DFT results

Within PBE, a (0001) slab of Mo3InTe3 (P63/m) (d_slab = 9.2 Å) is found to have an ionization potential (IP) of 4.48 eV.
Within PBEsol, a (11-20) slab of Ga3As2Sb (P3m1) (d_slab = 4.1 Å) is found to have an ionization potential (IP) of 5.12 eV.
Within SCAN, a 2D sheet of Bi2Sb2S3Te2Se (Cm) (2-layer-thick film) (remark: doubtful) is found to have an ionization potential (IP) of 4.88 eV.
A 2D sheet of GaS (gallium(II) sulfide) (P-6m2) (4-layer-thick film) was studied in HSE06@PBE, where its ionization potential (IP) equals 6.17 eV. Experimentally, GaS (P63/mmc) has an ionisation energy of 6.5 eV (ultraviolet photoemission in ultrahigh vacuum).
A (110) slab of HfTiSi4 (F222) (d_slab = 6.3 Å) was studied in PBEsol, where its ionization potential (IP) equals 4.08 eV.
A (11-20) slab of InGaP2 (P3m1) (d_slab = 4.0 Å) was studied in PBE, where its ionization potential (IP) equals 5.66 eV.
Within PBE, a (100) slab of In2GaP2As (Imm2) (d_slab = 8.3 Å) is found to have an ionization potential (IP) of 5.18 eV.
Within LDA, a 2D sheet of CdI2-type manganese(II) iodide (2-layer-thick film) (remark: not the ground state) is found to have an ionization potential (IP) of 5.48 eV.